At the GGA-PBEsol level, monoclinic zirconium(IV) oxide (#14) shows a minimum distance from Zr to its nearest neighbors of 2.050 Å and a maximum first-shell bond length around zirconium of 2.252 Å.
According to revPBE+D3(BJ), SnGeSi2O8 (Pm) has a harmonic mean of the directional hole effective masses of 1.464 m0.
According to GGA-PBEsol, Cd2SSe (P63mc) (on the lattice of Hg2SSe) has a lowest zone-center optical phonon frequency (negative if imaginary) of 30.26 1/cm.
At the GGA-PBE level, Al₂Cu₂Pd₂Au₃ (#156) (uniaxial strain ε = +0.75% along [0001]) shows a D(E) averaged from about 0.2 eV below to about 0.2 eV above EF of 0.343 states/eV per atom.
According to vdW-DF-cx, Sn₂AgAu (#164) (in the unit cell of AuInSn₂) has a D(E) averaged from about 0.2 eV below to about 0.2 eV above EF of 0.438 states/eV per atom and an average band velocity magnitude at EF of 9.114 10⁵ m/s.
At the GGA-PBEsol level, Cd₃Ni₃Te₄ (#6) ((010)-plane biaxial strain: -0.8%) shows a cell parameter a of 6.332 Å, a b-axis lattice constant of 4.021 Å, a c-axis lattice parameter of 8.661 Å, a density ρ of 7.765 g/cm3, a mean nearest-neighbour distance of 2.572 Å and a minimum distance from Cd to its nearest neighbors of 2.541 Å.
At the PET-OMat-S (machine-learned potential) level, Sn3Si5 (Pm) shows a lowest zone-center optical phonon frequency (negative if imaginary) of 12.29 1/cm.
According to LAK, WTaSe₄ (#187) (remark: doubtful: it includes the strain energy of another functional's geometry) has a formation energy of -0.64 eV/atom.
According to GGA-PBEsol, InBAsSb (#6) has a D(E) averaged from about 0.2 eV below to about 0.2 eV above EF of 0.135 states/eV per atom.
At the GGA-PBEsol level, Ag3VO4 (C2/c) (-1.5% biaxial strain in the (001) plane) (remark: doubtful) shows a static dielectric constant of 12.2. Experimentally, unstrained Ag3VO4 (C2/c) has a static permittivity of 13 (polycrystal, 92% dense, 298 K, AC impedance spectroscopy).
According to PET-OMat-S (machine-learned potential), CuCoAl2 (P4/mmm) has a lowest zone-center optical phonon frequency (negative if imaginary) of 101.2 1/cm.
According to PET-OMat-S (machine-learned potential), Zn₄Mn₃Fe (#123) has an atomic volume of 13.3 Å3/atom.
At the GGA-PBEsol level, Fe₂O₃ (diiron trioxide) (#167) (remark: doubtful: the run may have ended in a false, metastable or unconverged electronic or spin state) shows an atomic volume of 8.6 Å3/atom. Experiment gives it a volume of 10.04 Å³/atom (diffraction).
At the EAM (force field) level, NiCo₂Fe₃ (#123) ((100)-plane biaxial strain: -1%) shows an atomic volume of 11.4 Å3/atom.
According to GGA-PBEsol, CoWGe (#189) ((0001)-layered antiferromagnetic order) has a net magnetization of 0.00 μB per atom.
At the rev-vdW-DF2 level, α-germanium(II) telluride shows a lowest zone-center optical phonon frequency (negative if imaginary) of 86.42 1/cm.
According to DFT-LDA, ScB2N3 (Fmm2) has a formation energy of -1.19 eV/atom.
According to GGA-PBE, ordered W₀.₁₂₅Mo₀.₈₇₅ (#10) ((100)-plane biaxial strain: +0.8%) has a cell parameter a of 2.723 Å, a b-axis lattice constant of 9.024 Å, a c-axis lattice parameter of 5.289 Å, a density ρ of 11.10 g/cm3, a mean nearest-neighbour distance of 2.723 Å and a minimum distance from Mo to its nearest neighbors of 2.723 Å.
At the PET-OMat-S (machine-learned potential) level, cubic tungstia ((110)-plane biaxial strain: +1.6%) shows an elastic strain energy of 9.595 meV/atom and an avg. in-plane stress (+ = tension) of 6.333 GPa.
According to GGA-PBEsol, Al₄Hf₈CN₃ (#164) ((0001)-plane biaxial strain: +4.5%) has a lattice strain perpendicular to the (0001) planes of -3.197 %.
According to GGA-PBEsol, ordered In₀.₇₅Ga₀.₂₅Te (#97) has a formation energy of -0.21 eV/atom.
According to PET-MAD-S 1.6 (machine-learned potential), SnGe₂N₄ (#160) has a bulk elastic modulus of 212 GPa.
According to r²SCAN, fcc titanium has a bulk elastic modulus of 113 GPa. Experimentally, Ti (P63/mmc) has a bulk modulus of 107.7 GPa (293 K).
According to r²SCAN, SnTiBa₂O₆ (#25) (uniaxial strain ε = -1.6% along [001]) has a maximum first-shell bond length around titanium of 2.045 Å and a ⟨ε⊥⟩ of 0.367 %.
According to GGA-PBE, a two-dimensional crystal of ordered MoS₀.₂₅Se₀.₂₅Te₁.₅ has a D(E) averaged from about 0.2 eV below to about 0.2 eV above EF of 0.325 states/eV per atom.
At the vdW-DF-C09 level, a two-dimensional crystal of Bi₂SnTe₄ shows an E_vac − E_CBM of 4.29 eV.
At the GGA-PBE level, HfZr3O8 (R-3m) shows a harmonic mean of the directional hole effective masses of 0.709 m0.
At the PBE+U level, Zn₈Eu₂Ca (#71) shows a formation energy of -0.25 eV/atom.
According to GW (G0W0 from PBE), hexagonal mercury monoxide ((0001)-plane biaxial strain: -1.5%) has a calculated band-gap energy of 2.04 eV. Experiment gives unstrained HgO (Pnma) a band gap of 2.2 eV (at an unstated temperature).
According to DFT-LDA, HfSnO4 (Cmmm) has a lowest zone-center optical phonon frequency (negative if imaginary) of 101.2 1/cm.
According to r²SCAN, orthorhombic Ba2SiO4 (Pnma) (+1.5% biaxial strain in the (010) plane) has an elastic strain energy of 3.367 meV/atom and an avg. in-plane stress (+ = tension) of 2.146 GPa.
According to GGA-PBE, B₂Te₅ (#87) has a formation energy of 0.17 eV/atom.